Computed values

A neutral Zr vacancy in a sheet of HfSe₄Zr (supercell size: 24 atoms) was studied in DFT (PBEsol) (remark: doubtful: the moment doesn't fit the electron count, so bands are partly filled on this k-mesh), where its calculated widest band gap in the vicinity of the Fermi level equals 0.577 eV and its calculated gap between the highest occupied and lowest unoccupied levels equals 0.000 eV. trigonal Al₂InN₃ (#156) was studied in r2SCAN meta-GGA, where its calculated widest band gap in the vicinity of the Fermi level equals 1.386 eV and its calculated gap between the highest occupied and lowest unoccupied levels equals 1.386 eV. Al substituting for Mg (site 2 of 2) in MgZn2Te3 (Cm) (25% Al) was studied in rVV10, where its calculated widest band gap in the vicinity of the Fermi level equals 1.054 eV and its calculated gap between the highest occupied and lowest unoccupied levels equals 0.000 eV. Within optB88-vdW, Ga4Te2SeS (P3m1) is found to have a calculated widest band gap in the vicinity of the Fermi level of 0.439 eV and a calculated gap between the highest occupied and lowest unoccupied levels of 0.439 eV. A neutral Rb interstitial in tetragonal AsMg₂RbSe (#119) ((001) biaxial strain ε = -1% (indexed on the ordered crystal's axes), 25 atoms per cell) was studied in HSE06 hybrid DFT, where its calculated widest band gap in the vicinity of the Fermi level equals 1.147 eV and its calculated gap between the highest occupied and lowest unoccupied levels equals 0.000 eV. Measurements on O2Ti (Pbcn) find an optical gap of 3.18 eV (nanostructure, roughly, taken as an indirect gap, at an unstated temperature, by EELS and diffuse reflectance, on a nanocrystalline powder). Within PBE0, a Ga dopant on a Ti site in O₂Ti-II (12.5% Ga doping) (remark: doubtful: the moment doesn't fit the electron count, so bands are partly filled on this k-mesh) is found to have a calculated widest band gap in the vicinity of the Fermi level of 3.399 eV, a calculated gap between the highest occupied and lowest unoccupied levels of 0.000 eV, a net spin magnetisation per cell of 0.750 μ_B and a maximum atom-resolved spin moment of 0.211 μ_B. Within DFT (PBE), Si substituting for Ga in Li2GaAlO4 (C2/m) (1 in 4) is found to have a calculated widest band gap in the vicinity of the Fermi level of 4.535 eV and a calculated gap between the highest occupied and lowest unoccupied levels of 0.000 eV. Within DFT-LDA, monoclinic Ge₈S₂Se₅Te (#6) is found to have a calculated widest band gap in the vicinity of the Fermi level of 0.612 eV and a calculated gap between the highest occupied and lowest unoccupied levels of 0.612 eV. Within DFT (PBEsol), GaAl2BN4 (Fmm2) is found to have a calculated widest band gap in the vicinity of the Fermi level of 2.745 eV and a calculated gap between the highest occupied and lowest unoccupied levels of 2.745 eV. When WSSe (P3m1) is measured, the optical gap is 1.89 eV (film, 1 layer, 4 K, reflectance contrast and photoluminescence). Within HSE06 hybrid DFT, a neutral S vacancy in WSSe (P-3m1) (24-atom cell) is found to have a calculated widest band gap in the vicinity of the Fermi level of 0.907 eV and a calculated gap between the highest occupied and lowest unoccupied levels of 0.907 eV. Experimentally, ZnSe0.5Te0.5 (alloy, F-43m) has a band gap of 2.12 eV. Within PBE0@PBE, tetragonal SeTeZn₂ (#115) is found to have a calculated widest band gap in the vicinity of the Fermi level of 2.583 eV and a calculated gap between the highest occupied and lowest unoccupied levels of 2.583 eV. When Ge3NaP3 (Pmc21) is measured, the optical gap is 2.06 eV (at an unstated temperature, by diffuse reflectance). orthorhombic Ge₃NaP₃ (#26) was studied in r2SCAN meta-GGA, where its calculated widest band gap in the vicinity of the Fermi level equals 1.349 eV and its calculated gap between the highest occupied and lowest unoccupied levels equals 1.349 eV.